AgNbGe2 (P4/nmm, #129) by HSE06 -> volume 16.6 Å³ per atom
S (Cmcm), at 1.5 GPa by rev-vdW-DF2 -> volume 21.9 Å³ per atom [expt.: S (Fddd) at ambient pressure: volume 25.32 Å³/atom (diffraction)]
Al4N2AsBi (P3m1, #156), at 10 GPa by PBEsol -> volume 15.0 Å³ per atom
Pd2B (Pnnm, #58), at 4 GPa by PBEsol -> volume 12.2 Å³ per atom [expt.: Pd2B (Pnnm) at ambient pressure: volume 12.47 Å³/atom (diffraction)]
MoBiN3 (Ama2, #40) by HSE06 -> volume 15.4 Å³ per atom
oxovanadium(V) phosphate (P4/nmm, #129), started as P4/n by r2SCAN -> volume 11.6 Å³ per atom [expt.: VPO5 (Pnma): volume 11.87 Å³/atom (diffraction)]
PtSn2S3Se3 (P3m1, #156) by r2SCAN+D3(BJ) -> volume 23.0 Å³ per atom
IrCoLa (Imma, #74), at 10 GPa by r2SCAN+SOC -> volume 16.5 Å³ per atom
indium sesquitelluride (Fddd, #70) by PBEsol -> volume 31.3 Å³ per atom [expt.: In2Te3 (F-43m): volume 35.18 Å³/atom (diffraction)]
carbon dioxide (P4_2/mnm, #136) by rVV10 (remark: doubtful: two programs disagree under rVV10) -> volume 14.0 Å³ per atom [expt.: CO2 (Pa-3): volume 14.82 Å³/atom (150 K, diffraction)]
AlCu2BaS4 (I-42m, #121) by SevenNet-0 (machine-learned potential) -> volume 21.5 Å³ per atom
Ti2Rh (I4/mmm), at 2.5 GPa by HSE06 -> volume 14.9 Å³ per atom
CI3F3Sn (C2/m) by rVV10 -> volume 30.0 Å³ per atom
C4F6 (R-3m) by HSE06+D3 (remark: doubtful: two programs disagree under rVV10) -> volume 13.9 Å³ per atom
TaW2S6 (Cm) by rev-vdW-DF2 -> volume 18.2 Å³ per atom
spinel trisilicon tetranitride, -0.8% uniaxial strain along [110] by PET-OMAD-S (machine-learned potential) -> volume 8.3 Å³ per atom [expt.: unstrained Si3N4 (P63/m): volume 10.39 Å³/atom (200 K, diffraction)]